HSEsol predicts that a (100)-oriented slab of Pd8Au3 (about 8 Å thick ({510} on the underlying cubic axes)) has a calculated band gap of 0.00 eV.
HSE06 gives Ba5SrTa2N6 (space group Amm2) a calculated band gap of 1.26 eV.
HSE06 gives the (11-20) surface of PtNi3 (space group R-3m) (6.5 Å film) a calculated band gap of 0.00 eV.
LDA predicts that the (10-10) surface plane of Al3AsSb2 (space group P6_3mc) (7.3 Å film) has a calculated band gap of 0.85 eV.
HSE06 predicts that the (110) surface plane of CoPt2 (space group I4/mmm) (5.7 Å film) has a calculated band gap of 0.00 eV.
HSE06 predicts that the (110) surface plane of Ni5Ga4Al (space group P4/mmm) (4.1 Å film) has a calculated band gap of 0.00 eV.
r2SCAN+D3(BJ)-ATM predicts that the (010) surface plane of Li3NbO4 (space group Pmn2_1) (11.2 Å film) has a calculated band gap of 5.64 eV.
HSE06 predicts that the (100) surface plane of Ni2InTe (space group Pbcm) (7.9 Å film) has a calculated band gap of 0.00 eV.
HSE06 gives a (001) film of YIr4Ga6 (about 9 Å thick (on the ordered crystal's own axes), with Cd for the outermost Ga) a calculated band gap of 0.00 eV.
TASK predicts that KTlSe3 (space group Cmc2_1) has a calculated band gap of 1.12 eV.
r2SCAN gives the (101) surface plane of HfV2Ga4 (space group I4/mmm) (16.0 Å film) a calculated band gap of 0.00 eV. In experiments on bulk HfV2Ga4 (I4/mmm), the band gap is 0 eV (a metal, no gap).
PBEsol predicts that MgCdB4 (space group Pmmm) has a calculated band gap of 0.00 eV.
TM predicts that the (100) surface plane of Ti5Ge (space group Cmmm) (5.8 Å film) has a calculated band gap of 0.00 eV.
optPBE-vdW predicts that MoCu5 (space group P2/m) has a calculated band gap of 0.00 eV.
HSE06 predicts that the (110) surface plane of Mn4Fe2PtNi3 (space group P4mm) (6.0 Å film) has a calculated band gap of 0.00 eV.
HSE06 predicts that the (100) surface plane of CaIr2SiGe (space group P4/nmm) (4.1 Å film) has a calculated band gap of 0.00 eV.